Computed values

Formula  Symmetry  System  Functional  Remark  Result  experimental value
MgCd2ZnS4  Pm, no. 6  neutral Cd_{Zn} center, cell size N_atoms = 32  PBEsol+D3  -  calculated widest gap near the Fermi level 1.744 eV; calculated gap between filled and empty levels 1.744 eV  -
GaAl5P6  P3m1, no. 156  neutral v_{Al} center (site 5 of 5), cell size N_atoms = 36  DFT-PBE  doubtful: the moment doesn't fit the electron count, so bands are partly filled on this k-mesh  calculated widest gap near the Fermi level 1.274 eV; calculated gap between filled and empty levels 0.000 eV  -
In4Se3S  P3m1, no. 156  neutral v_{S} center, cell size N_atoms = 32  HSE06@PBE  -  calculated widest gap near the Fermi level 0.792 eV; calculated gap between filled and empty levels 0.792 eV  -
sodium aluminum iodide  Pnma, no. 62  Mg_{Na} center, 1 in every 4 substituted  HSE06@PBE  -  calculated widest gap near the Fermi level 2.622 eV; calculated gap between filled and empty levels 0.905 eV; net spin moment of the cell 1 μB; largest spin moment on one atom 0.188 μB  -
In2GaAlP4  Pmm2  -  DFT-PBEsol  -  calculated widest gap near the Fermi level 1.289 eV; calculated gap between filled and empty levels 1.289 eV  Al0.25Ga0.25In0.5P (alloy, F-43m): band gap 2.25 eV (disordered alloy, at direct-indirect crossover composition)
InGaN2  P3m1, no. 156  -  PBE+D3(BJ)  -  calculated widest gap near the Fermi level 0.274 eV; calculated gap between filled and empty levels 0.274 eV  In0.5Ga0.5N (alloy, wurtzite, P63mc): band gap 1.75 eV (film, 295 K, optical absorption)
CsBe2BO3F2  R32  -  DFT-PBEsol  -  calculated widest gap near the Fermi level 6.063 eV; calculated gap between filled and empty levels 6.063 eV  optical gap 8.23 eV (UV absorption edge)
carborundum  P3m1, no. 156  -  DFT-HSE06  -  calculated widest gap near the Fermi level 2.672 eV; calculated gap between filled and empty levels 2.672 eV  SiC (α, P63mc): band gap 3.02 eV (indirect)
HfZr3O8  Pmm2, no. 25  neutral v_{O} center (site 5 of 6), cell size N_atoms = 24  DFT-PBEsol  -  calculated widest gap near the Fermi level 2.564 eV; calculated gap between filled and empty levels 0.897 eV  -
Ga5P4As  I-4, no. 82  -  DFT-PBE  -  calculated widest gap near the Fermi level 1.284 eV; calculated gap between filled and empty levels 1.284 eV  GaP0.8As0.2 (alloy, F-43m): band gap 2.06 eV (polycrystal, indirect, photovoltaic and luminescence)
BiSb3Se3Te3  P1, no. 1  neutral v_{Te} center (next to 1 Bi and 2 Sb), cell size N_atoms = 30  HSE06@PBE  -  calculated widest gap near the Fermi level 0.271 eV; calculated gap between filled and empty levels 0.271 eV  -
In3Ga4P5As2  Cm  -  DFT-PBE  -  calculated widest gap near the Fermi level 0.479 eV; calculated gap between filled and empty levels 0.479 eV  -